Computed values

crystal, symmetry, system, experiment, theory, remark, result
AlGa₃SbP₃, #6, -, -, PET-OMAD-S (machine-learned potential), -, atomic volume 22 Å³/atom
Pd₂SrSiAs, #107, -, -, DFT-PBEsol, without LO-TO splitting, highest-frequency Γ mode without LO–TO splitting 313 cm⁻¹
Au₉Ni₂Li, #164, -, -, MACE-MPA-0 (machine-learned potential), -, elastic constant C44 26.28 GPa; ν (Hill average) 0.383; longitudinal wave velocity of the polycrystalline aggregate 3.237 km s⁻¹; S-wave velocity of the polycrystalline material 1.409 km s⁻¹; ΘD (elastic) 186.0 K
Cd₄MgTe₅, #82, -, -, DFT-HSE06, -, CBM effective mass 0.12 m_e
AlGa₂NP₂, #119, under uniaxial strain of +1.5% in the [001] direction, -, DFT-r2SCAN, without LO-TO splitting, highest-frequency Γ mode without LO–TO splitting 530 cm⁻¹
CuPN2, I-42d, -2.4% biaxial strain in the (110) plane, -, DFT (LDA), -, atomic volume 9 Å³/atom
AlAg₆Cd, #187, -, -, DFT-HSE06, -, density of states N(E) averaged over approximately EF ± 0.2 eV 0.275 states/eV per atom
Sc₂O₂Se, #164, -, -, DFT-PBEsol, without LO-TO splitting, highest-frequency Γ mode without LO–TO splitting 496 cm⁻¹
Bi₃Ba₄SbO₁₀, #1, -, -, DFT-r2SCAN, -, "average electronic part of the relative permittivity 4.659; n_avg (long-wavelength limit, mean over directions) 2.158"
SiSSe, Cmmm, at 8 GPa, -, r2SCANh, -, calculated minimum direct energy gap 2.208 eV
Mn₃LiS₄F₂, #164, under uniaxial strain of +1% in the [112̄0] direction, -, r2SCAN+rVV10, without LO-TO splitting, highest-frequency Γ mode without LO–TO splitting 381 cm⁻¹
K4Au4Se2TeS, Imm2, -, -, DFT-HSE06, -, calculated energy gap 2.7 eV
PbInSb, #186, -, -, WC, -, VRH shear modulus G 16.60 GPa; polycrystalline Young's modulus (Hill) 43.41 GPa; elastic constant C11 55.27 GPa; elastic constant C12 32.23 GPa; elastic constant C13 29.22 GPa; elastic constant C33 47.77 GPa
RuMnHf₂, #225, -, -, DFT (LDA), -, formation enthalpy -0.4 eV/atom
InRuBa₂O₆, #225, (111) plane strained biaxially by +0.5%, -, DFT-HSE06, not the ground state, lowest ω_opt(Γ) (< 0 if imaginary) 66.11 cm⁻¹
SiO₂, #122, under uniaxial strain of +3% in the [110] direction, unstrained SiO2 (P3221): optical gap = 9.65 eV (low-loss EELS onset), DFT-r2SCAN, -, calculated energy gap 6.4 eV